DFT results

AlBr2I (P-1), at 6 GPa | PET-OMat-S+D3(BJ) (machine-learned potential) | mean atomic volume: 26 Å³/atom
Zr3PdAu5Al3 (Imm2, No. 44) | DFT (PBEsol) (remark: doubtful: the cell and its end members may not have kept one structure) | energy of mixing ΔE_mix (reference states: ZrAu2Al and ZrPd2Al, both in space group Fm-3m): -11.09 meV per atom
low quartz (silica), P = 4.5 GPa | hybrid DFT (HSE06) | computed minimum direct energy gap: 8.271 eV; vs experimental value: SiO2 (P42/mnm) at ambient pressure: optical gap = 8.75 eV (single crystal, 290 K, optical absorption threshold)
YSeO3F (P21/m, No. 11), +1.5% strain along [100], no Poisson relaxation | r²SCAN+D3(BJ)-ATM | static dielectric constant: 8